Calculated properties

r²SCAN gives the Hf-Mn-Fe compound Hf6MnFe5 (space group Immm, orthorhombic) a ħω_p (intraband, unscreened) of 3.98 eV, a minimum unscreened plasma energy over polarizations of 3.83 eV, a lowest-energy plasmon of 16.40 eV, a solar-weighted absorptance of an optically thick sample of 49 %, a visible light transmittance of a 10 nm film of 19 % and a hyperbolic bandwidth of 0.00 eV.
r²SCAN predicts that In (space group Fddd, orthorhombic) has a ħω_p (intraband, unscreened) of 10.17 eV, a minimum unscreened plasma energy over polarizations of 9.74 eV, a lowest-energy plasmon of 10.99 eV, a plasmonic figure of merit −ε′/ε″ at 633 nm of 2.1, a solar-weighted absorptance of an optically thick sample of 10 % and a visible light transmittance of a 10 nm film of 14 %. When In (I4/mmm) is measured, the plasma energy is 10.9 eV (unrestricted Drude plus two-Lorentz fit).
r²SCAN predicts that the Ti-Mn-Ir compound Ti4MnIr5 (space group P4/mmm, tetragonal) has a ħω_p (intraband, unscreened) of 4.57 eV, a minimum unscreened plasma energy over polarizations of 2.08 eV, a lowest-energy plasmon of 20.89 eV, a solar-weighted absorptance of an optically thick sample of 44 %, a visible light transmittance of a 10 nm film of 18 % and a hyperbolic bandwidth of 0.00 eV.
r²SCAN gives the Ti-Ni-Pd compound TiNiPd (space group C2/m, monoclinic) a ħω_p (intraband, unscreened) of 3.68 eV, a minimum unscreened plasma energy over polarizations of 3.38 eV, a lowest-energy plasmon of 11.15 eV, a solar-weighted absorptance of an optically thick sample of 46 %, a visible light transmittance of a 10 nm film of 18 % and a hyperbolic bandwidth of 0.00 eV.
r2SCAN+rVV10 predicts that Zr4GeTe4 (space group C2/m, monoclinic) has a ħω_p (intraband, unscreened) of 2.27 eV, a minimum unscreened plasma energy over polarizations of 1.19 eV, a lowest-energy plasmon of 17.34 eV, a solar-weighted absorptance of an optically thick sample of 56 %, a visible light transmittance of a 10 nm film of 33 % and a hyperbolic bandwidth of 0.45 eV.
r²SCAN predicts that the zirconium tungsten germanide ZrWGe (space group Pnma, orthorhombic) has a ħω_p (intraband, unscreened) of 3.27 eV, a minimum unscreened plasma energy over polarizations of 2.81 eV, a lowest-energy plasmon of 19.86 eV, a solar-weighted absorptance of an optically thick sample of 45 %, a visible light transmittance of a 10 nm film of 22 % and a hyperbolic bandwidth of 0.00 eV.
r²SCAN gives Cu4Zn5 (space group I4/mmm) a ħω_p (intraband, unscreened) of 9.40 eV, a minimum unscreened plasma energy over polarizations of 9.29 eV, a lowest-energy plasmon of 12.25 eV, a plasmonic figure of merit −ε′/ε″ at 633 nm of 0.82, a solar-weighted absorptance of an optically thick sample of 20 % and a visible light transmittance of a 10 nm film of 27 %.
r²SCAN gives Nb2W3Mo3 (space group Immm) a ħω_p (intraband, unscreened) of 7.30 eV, a minimum unscreened plasma energy over polarizations of 6.94 eV, a lowest-energy plasmon of 10.65 eV, a plasmonic figure of merit −ε′/ε″ at 633 nm of 0.11, a solar-weighted absorptance of an optically thick sample of 35 % and a visible light transmittance of a 10 nm film of 18 %.